Computed values

| crystal | symmetry | theory | remark | result | lab value |
|---|---|---|---|---|---|
| LaLuO2 | R-3m | DFT-r2SCAN | - | modulus of rigidity 96.2 GPa; tensile modulus 232 GPa; Poisson's ratio (μ) 0.20; volumetric mass density 9.54 g/cm^3; bulk modulus under hydrostatic loading 129 GPa; AU 0.15 | - |
| Mn₂Se₄Si | No. 62 | DFT-r2SCAN | - | number of 3d electrons per manganese atom in filled states 5.3; DOS-weighted average of E − E_VBM over occupied Mn 3d states -3.28 eV; number of 3p electrons per silicon atom in filled states 2.3; number of 4p electrons per selenium atom in filled states 4.8; DOS-weighted average of E − E_VBM over occupied Se 4p states -3.32 eV | - |
| B₂GeNi₆ | No. 71 | DFT-r2SCAN | - | Re εr at 633 nm wavelength -5.9; imaginary part of the dielectric function at 633 nm 20 | - |
| ThOTe | P4/nmm | DFT-r2SCAN | - | number of 5s electrons per tellurium atom in filled states 1.7; DOS-weighted average of E − E_VBM over occupied Te 5s states -10.13 eV; number of 5p electrons per tellurium atom in filled states 4.4; DOS-weighted average of E − E_VBM over occupied Te 5p states -1.62 eV | - |
| Gd₆O₁₂Se | No. 148 | DFT-r2SCAN | - | Néel point 4.3 K; molecular-field ordering temperature 11 K; Curie–Weiss θ -29 K; energy width of the spin-wave spectrum 1.0 meV; maximum magnon velocity 0.36 km s⁻¹; spin-wave velocity along the slowest direction 0.13 km s⁻¹ | - |
| BaCoP | No. 129 | r2SCAN+rVV10 | - | modulus of rigidity 18.2 GPa; tensile modulus 46.5 GPa; Poisson's ratio (μ) 0.28; volumetric mass density 5.15 g/cm^3; bulk modulus under hydrostatic loading 32.2 GPa; AU 9.5 | - |
| Ag₃Na₃Sb₂ | No. 166 | r2SCAN+rVV10 | - | electron density-of-states effective mass 0.51 m_e; Nc at room temperature 9e+18 cm^-3; energy separation between the two lowest conduction bands 0.79 eV; hole effective mass mp* 0.63 m_e; hole DOS effective mass 1.2 m_e; Nv at room temperature 3.4e+19 cm^-3 | - |
| CrMn2CuN | P-4m2 | DFT-r2SCAN | metallic, and in good metals electrons carry most of the heat | Pugh's ductility index (B/G) 1.57; P-wave velocity VP 6.04 km s⁻¹; transverse sound velocity 3.55 km s⁻¹; average speed of sound 3.93 km s⁻¹; Debye characteristic temperature 510 K; minimum lattice thermal conductivity 1.4 W m⁻¹ K⁻¹ | - |
| AuNi₃Y₄ | No. 25 | DFT-r2SCAN | - | number of 4d electrons per yttrium atom in filled states 2.1; Y 4d-band center vs. EF (occupied states) -1.93 eV; number of 3d electrons per nickel atom in filled states 8.9; Ni 3d-band center vs. EF (occupied states) -1.69 eV; number of 5d electrons per gold atom in filled states 9.5; Au 5d-band center vs. EF (occupied states) -5.51 eV | - |
| Ag₂AlAuY₄ | No. 166 | DFT-r2SCAN | - | plasma frequency ωp 3.52 eV; rms Fermi velocity ⟨v_F²⟩^(1/2) 4.08 ×10⁵ m/s; bulk resistivity × electron mean free path 17.3 ×10⁻¹⁶ Ω m²; minimum plasma frequency 3.40 eV; maximum plasma frequency 3.58 eV; ρ × λ (best axis) 16.7 ×10⁻¹⁶ Ω m² | - |
| Ti12PdIn3 | P4/mmm | DFT-r2SCAN | - | atomic volume 18.0 Å3/atom | - |
| Ag₂Ca₈Pt | No. 12 | DFT-r2SCAN | - | small-sphere absorption in water over the 400–700 nm range 52 μm²/μm³; small-sphere absorption in water over the 700–1350 nm range 7.1 μm²/μm³ | - |
| Ir₄Ni | No. 166 | DFT-r2SCAN | - | atomic volume 13.6 Å3/atom | - |
| C12H6F2N2O4Zn | Fdd2 | r2SCAN+rVV10 | - | hole DOS effective mass 8.4 m_e; Nv at room temperature 6.1e+20 cm^-3; valence-band separation Ev1 − Ev2 0.00 eV | - |
| CaCu₂Sb₂ | No. 139 | DFT-r2SCAN | - | calcium electric field gradient (Vzz) 0.35 ×10²¹ V/m²; Ca-site field-gradient asymmetry parameter 0.00; Ca quadrupolar coupling magnitude 0.341 MHz; highest NQR transition frequency for Ca 0.073 MHz; copper electric field gradient (Vzz) -0.25 ×10²¹ V/m²; Cu-site field-gradient asymmetry parameter 0.00 | - |
| AlPS₂Se₂ | No. 1 | r2SCAN+rVV10 shifted to the HSE06 gap | - | direct-transition absorption onset at α = 1 × 10⁴ cm⁻¹ 3.27 eV; calculated absorption threshold measured from the band-gap energy 0.68 eV; direct-transition absorption onset at α = 10 × 10⁴ cm⁻¹ 4.08 eV; direct absorption coefficient at 589 nm 0.00 per μm; ideal PCE at 0.5 μm absorber thickness (direct transitions only) 2.1 % | - |
| InSn₅ | No. 65 | DFT-r2SCAN | - | plasma frequency ωp 9.43 eV; rms Fermi velocity ⟨v_F²⟩^(1/2) 13.3 ×10⁵ m/s; bulk resistivity × electron mean free path 7.70 ×10⁻¹⁶ Ω m²; minimum plasma frequency 9.39 eV; maximum plasma frequency 9.51 eV; ρ × λ (best axis) 7.62 ×10⁻¹⁶ Ω m² | - |
| N₁₁Pr₃Si₆ | No. 100 | DFT-r2SCAN | - | valence-band separation Ev1 − Ev2 0.14 eV | - |
| AlCoIrTi | No. 216 | DFT-r2SCAN | - | magnitude of the Co spin magnetic moment with spin-orbit coupling 1.42 Bohr magnetons | - |
| SiP | C2/m | r2SCAN+rVV10 | - | atomic volume 20.7 Å3/atom | SiP (Cmc21): volume 20.64 Å³/atom (293 K, diffraction) |
| Al₅PdRh₄ | No. 123 | DFT-r2SCAN | - | lightness in the CIE L*a*b* color space 75; CIE 1976 a* coordinate 1; b* (CIELAB color) 10; CIELAB chroma C* 11 | - |
| PdSeTe | No. 31 | DFT-r2SCAN | - | tellurium electric field gradient (Vzz) 41.7 ×10²¹ V/m²; Te-site field-gradient asymmetry parameter 0.38; selenium electric field gradient (Vzz) 27.1 ×10²¹ V/m²; Se-site field-gradient asymmetry parameter 0.36 | - |
| IrRh₆V₂ | No. 12 | DFT-r2SCAN | - | reflectance at a wavelength of 450 nm 74 %; reflectance at a wavelength of 550 nm 74 %; reflectance at a wavelength of 633 nm 74 %; reflectance at a wavelength of 650 nm 75 % | - |
| AgCrS₄Zr | No. 74 | DFT-r2SCAN | - | conduction-band effective mass along b 0.38 m_e; me* along a 0.52 m_e; electron effective mass me* along the c direction 1.3 m_e | - |